Simulation summary

HSE06 gives Y2IrCuC (P4/mmm) a D(E) averaged from about 0.2 eV below to about 0.2 eV above E_F of 0.285 states/eV per atom, a G_Hill of 67.14 GPa, an E_Hill of 170.4 GPa, an elastic constant C11 of 222.8 GPa, an elastic constant C12 of 33.04 GPa and an elastic constant C13 of 47.09 GPa.
PBEsol gives SrBa (Fd-3m, No. 227) a D(E) averaged from about 0.2 eV below to about 0.2 eV above E_F of 1.594 states/eV per atom, an average Fermi velocity of 2.220 10⁵ m/s and an orientation-averaged ρλ product of 23.48 10⁻¹⁶ Ω m².
LDA gives AlZn2Au3 (Cmmm, No. 65) (at 5 GPa) a D(E) averaged from about 0.2 eV below to about 0.2 eV above E_F of 0.216 states/eV per atom.
revTPSS predicts that Ti6O (Cmmm, No. 65) has a D(E) averaged from about 0.2 eV below to about 0.2 eV above E_F of 0.750 states/eV per atom.
r²SCAN gives AlAu3Pd4 (I4/mmm, No. 139) (at the lattice parameters of Pd4Zn3Al) a D(E) averaged from about 0.2 eV below to about 0.2 eV above E_F of 0.232 states/eV per atom.
HISS gives NbYGe (P4/nmm, No. 129) a D(E) averaged from about 0.2 eV below to about 0.2 eV above E_F of 0.867 states/eV per atom.
PBEsol predicts that Pd6Ge2S (P-62m, No. 189) has a D(E) averaged from about 0.2 eV below to about 0.2 eV above E_F of 0.332 states/eV per atom.
PBEsol gives IrV2C (R3m, No. 160) (under uniaxial strain of +0.5% in the [11-20] direction) a D(E) averaged from about 0.2 eV below to about 0.2 eV above E_F of 0.586 states/eV per atom, an average Fermi velocity of 3.063 10⁵ m/s, a total energy per atom referenced to zero strain of 0.393 meV per atom and a uniaxial stress σ (positive in tension) of 2.084 GPa.
HSEsol+SOC gives Ta4V (R-3m, No. 166) a D(E) averaged from about 0.2 eV below to about 0.2 eV above E_F of 1.145 states/eV per atom.
LDA gives GaCu2Mn (Fm-3m, No. 225) a D(E) averaged from about 0.2 eV below to about 0.2 eV above E_F of 0.377 states/eV per atom, an average Fermi velocity of 6.666 10⁵ m/s, a spin polarization around the Fermi energy of -5.83 % and a maximum site-projected spin moment of 3.145 μB.
PBEsol gives Pt3Ta4 (P6/mmm, No. 191) (at the lattice parameters of Ta4Co3) (remark: doubtful) a D(E) averaged from about 0.2 eV below to about 0.2 eV above E_F of 0.450 states/eV per atom.
AM05 gives Hf2Zr2O (P4/mmm) a D(E) averaged from about 0.2 eV below to about 0.2 eV above E_F of 0.719 states/eV per atom.
WC predicts that TiHfN (P3m1, No. 156) has a D(E) averaged from about 0.2 eV below to about 0.2 eV above E_F of 0.989 states/eV per atom and an average Fermi velocity of 2.357 10⁵ m/s.
r²SCAN predicts that MoW4Nb3 (P4/mmm, No. 123) has a D(E) averaged from about 0.2 eV below to about 0.2 eV above E_F of 0.470 states/eV per atom.
AM05 gives SRO (I4/mcm, No. 140) (under uniaxial strain of +2% in the [001] direction) a D(E) averaged from about 0.2 eV below to about 0.2 eV above E_F of 0.570 states/eV per atom, a spin polarization around the Fermi energy of -10.98 % and a maximum site-projected spin moment of 1.103 μB. Experimentally, SrRuO3 (Pnma) has an ordered moment of 1.4 μB (for Ru, at a low temperature, by neutron diffraction, on a powder).
r2SCAN-L predicts that tungsten phosphide (P6_3/mmc, No. 194) (starting prototype: NiAs) has a D(E) averaged from about 0.2 eV below to about 0.2 eV above E_F of 0.397 states/eV per atom, an average Fermi velocity of 6.523 10⁵ m/s and a total-energy difference E − E_Pnma of 47.79 meV per atom.